Ta2Co3NiSi6 (R3m), at 6 GPa
functional: r2SCAN meta-GGA
mean atomic volume: 13.4 Å^3/atom

K2ZnCoH6 (potassium zinc cobalt hydride) (P-3m1)
functional: MACE-MPA-0 (machine-learned potential)
mean atomic volume: 13.2 Å^3/atom

Na2ZnSiTe4 (I-4), under 2 GPa pressure
functional: HSE06 hybrid DFT
remark: doubtful: it relaxed to a cell whose proportions differ from the given one's by over 8%
mean atomic volume: 30.2 Å^3/atom

Y5N3O3 (Pmm2)
functional: r2SCAN meta-GGA
mean atomic volume: 20.1 Å^3/atom

ZnP2 (zinc diphosphide) (R3m), (11-20) in-plane biaxial strain of +0.5%
functional: DFT-LDA
mean atomic volume: 15.1 Å^3/atom
expt.: unstrained ZnP2 (P43212): volume = 19.82 Å³/atom (diffraction)

Pt6NiBi intermetallic (P4/mmm)
functional: DFT (PBEsol)
mean atomic volume: 15.7 Å^3/atom

CrV3C2N2 (P-6m2)
functional: DFT (PBEsol)
mean atomic volume: 8.6 Å^3/atom

ordered Hg0.5Mg0.5S (R3m)
functional: r2SCAN meta-GGA
mean atomic volume: 24.3 Å^3/atom

AgBiSe2 (silver bismuth diselenide) (R3m)
functional: DFT (PBEsol)
mean atomic volume: 29.7 Å^3/atom
expt.: AgBiSe2 (R-3m): volume = 24.77 Å³/atom (diffraction)

hexagonal digallium trisulfide
functional: PET-OMat-S (machine-learned potential)
mean atomic volume: 22.9 Å^3/atom
expt.: Ga2S3 (Cc): volume = 21.34 Å³/atom (294 K, diffraction)

Cd3ZnS3Te (P3m1), at 4 GPa
functional: PET-OMat-S+D3(BJ) (machine-learned potential)
mean atomic volume: 24.2 Å^3/atom

NaAlSiSe4 (I-4)
functional: r2SCAN meta-GGA
mean atomic volume: 27.3 Å^3/atom

Ti5Mo4Fe intermetallic (P4/mmm)
functional: SevenNet-l3i5 (machine-learned potential)
mean atomic volume: 15.3 Å^3/atom

C4H5N3O2 (P1)
functional: r2SCAN+rVV10
mean atomic volume: 9.1 Å^3/atom
expt.: volume = 9.69 Å³/atom (105 K, diffraction)

Sc2O3 (R-3c)
functional: DFT (PBEsol)
mean atomic volume: 11.6 Å^3/atom
expt.: Sc2O3 (Ia-3): volume = 11.96 Å³/atom (diffraction)

IrAsS (Pmn21)
functional: PET-OMat-S (machine-learned potential)
mean atomic volume: 17.3 Å^3/atom